DFT results

La2Rh2O7 (Fd-3m, #227) was studied in DFT-r2SCAN, where its volume equals 13.0 Å³/atom.

Sr3Mn2O8 (R-3m, #166) was studied in r2SCAN+U, where its volume equals 13.7 Å³/atom.

Within DFT-r2SCAN, La3AuIn3Ge2 (P-62m, #189) is found to have a volume of 25.5 Å³/atom.

ZrTiMoPt (F-43m, #216) was studied in DFT-r2SCAN, where its volume equals 16.8 Å³/atom.

ScFeNiSi2 (I-4m2, #119) was studied in DFT-r2SCAN, where its volume equals 13.9 Å³/atom.

Within r2SCAN+U+rVV10, CsSrMnI6 (P1) is found to have a volume of 44.0 Å³/atom.

Within DFT-r2SCAN, La2GeTaN5 (Cmc21, #36) is found to have a volume of 13.8 Å³/atom.

Within DFT-r2SCAN, IrSn4 (Ccce) is found to have a volume of 23.2 Å³/atom. Experiment gives IrSn4 (I41/acd) a volume of 22.66 Å³/atom (diffraction).

Within r2SCAN+rVV10, Rb2AgPSe4 (P-1, #2) is found to have a volume of 29.9 Å³/atom.

Within DFT-r2SCAN, Sr2Au3Al4Sb (P-4m2, #115) is found to have a volume of 22.1 Å³/atom.

Ba3Au3In (C2/m, #12) was studied in DFT-r2SCAN, where its volume equals 32.5 Å³/atom.

Within DFT-r2SCAN, Li2CaSnS4 (I-42m, #121) is found to have a volume of 21.5 Å³/atom.

Within DFT-r2SCAN, KLa2PtO5 (P4/mbm, #127) is found to have a volume of 15.8 Å³/atom.

Within DFT-r2SCAN, Ca3Pd3In (Cmcm, #63) is found to have a volume of 23.3 Å³/atom.

Within r2SCAN+rVV10, Na4La3CeSe8 (R-3m, #166) is found to have a volume of 27.9 Å³/atom.

Within r2SCAN+U+rVV10, Rb2KCu2Cl7 (I4/mmm, #139) is found to have a volume of 24.8 Å³/atom.

FrYSe2 (R-3m, #166) was studied in r2SCAN+rVV10, where its volume equals 32.8 Å³/atom.

Within r2SCAN+rVV10, NaAgZrTe3 (P21/m, #11) is found to have a volume of 28.0 Å³/atom.

Hf8C3P2N3 (P-3m1, #164) was studied in DFT-r2SCAN, where its volume equals 13.4 Å³/atom.

Within DFT-r2SCAN, Fe4InSb12 (Im-3) is found to have a volume of 23.2 Å³/atom.

Within DFT-r2SCAN, Nb5Ir4Ga (P4/mmm) is found to have a volume of 15.9 Å³/atom.

CaTi2WO8 (C2/m) was studied in DFT-r2SCAN, where its volume equals 12.0 Å³/atom.

Within r2SCAN+U, U3O7S (Pm, #6) is found to have a volume of 16.3 Å³/atom.

Within r2SCAN+rVV10, C4H8CuF2N2O2 (P21/c, #14) is found to have a volume of 8.9 Å³/atom. Measurements on it find a volume of 9.61 Å³/atom (20 K, diffraction).